Simulation summary

## cubic SnSiO4 (F-43m)
GW (G0W0 from HSE06) results
computed band gap: 7.07 eV

## monoclinic ZnN3 (P21/c), on the lattice of HgN3
revM06 results
remark: doubtful: a control may not isolate what it is meant to, or may not be quite as described
computed band gap: 4.82 eV

## tetragonal Cr4N3 (I4/mmm)
PBEsol+SOC results
remark: doubtful
computed band gap: 0.00 eV

## monoclinic C6H5NO3 (P21/m), at 1 GPa
vdW-DF3-opt1 results
computed band gap: 2.65 eV

## monoclinic ZrTe3 (P21/m)
HSE06 results
computed band gap: 0.00 eV
observed: band gap 0 eV (monoclinic, a metal, no gap)

## monoclinic LaLi2BiS4 (P2/m)
HSE06 results
computed band gap: 2.40 eV

## δ-AuSn (P63/mmc), -2% biaxial strain in the (0001) plane
LAK results
computed band gap: 0.00 eV
observed: unstrained AuSn (B8_1, P63/mmc): band gap 0 eV (a metal, no gap)

## HgZn3STe3 (R3m), +0.75% biaxial strain in the (0001) plane
r2SCAN results
computed band gap: 0.15 eV

## FeB-type ZrSi
HSE06 results
computed band gap: 0.00 eV
observed: band gap 0 eV (B27, metallic, no gap)

## hexagonal WSn2Se6 (P-6m2), on the lattice of WMo2Se6
rev-vdW-DF2 results
computed band gap: 0.00 eV

## FeIr6Cu (P4/mmm), -3.6% uniaxial strain along [110]
r²SCAN+SOC results
computed band gap: 0.00 eV

## hexagonal HfTiP (P-62m), +1% uniaxial strain along [11-20]
HSE06 results
computed band gap: 0.00 eV

## orthorhombic InAl4Sb5 (Imm2)
GW (G0W0 from r²SCAN) results
computed band gap: 1.68 eV

## tetragonal Fe2B (I4/mcm), -2.4% biaxial strain in the (001) plane
PBEsol+DMFT results
computed band gap: 0.00 eV
observed: unstrained Fe2B (I4/mcm): band gap 0 eV (a metal, no gap)

## rhombohedral CsHgN3O6 (R3)
PBEsol results
remark: doubtful: two programs disagree under PBEsol
computed band gap: 1.01 eV

## tetragonal MoZrTi2O8 (P422), at 3 GPa
PBEsol results
computed band gap: 0.00 eV

## rhombohedral Ti2Cr2C3 (R-3m)
HSE06 results
computed band gap: 0.00 eV

## tetragonal MgAc2O4 (I4/mmm)
sX-LDA results
computed band gap: 3.56 eV

## cubic Zn2Pd6B (Fm-3m), on the lattice of Mg2Pd6B
PBEsol results
computed band gap: 0.00 eV

## hexagonal CdSe, +2.25% shear strain between [0001] and [11-20]
HSE06 results
computed band gap: 1.50 eV
observed: unstrained CdSe (hexagonal, P63mc): band gap 1.8 eV

## MnS2 (P-3m1), +3.6% biaxial strain in the (0001) plane, other dimensions held
HSE06 results
computed band gap: 0.00 eV
observed: unstrained MnS2 (Pa-3): band gap 2.0 eV (approximate value quoted from Zhou et al.)

## tetragonal IrNi6Au (P4/mmm)
LDA results
computed band gap: 0.00 eV

## rhombohedral Pb3Mg2Se5 (R-3m), +1% biaxial strain in the (11-20) plane
LDA results
computed band gap: 0.33 eV

## rhombohedral SnSi8C (R3m), -1.6% uniaxial strain along [11-20]
PBEsol results
computed band gap: 0.00 eV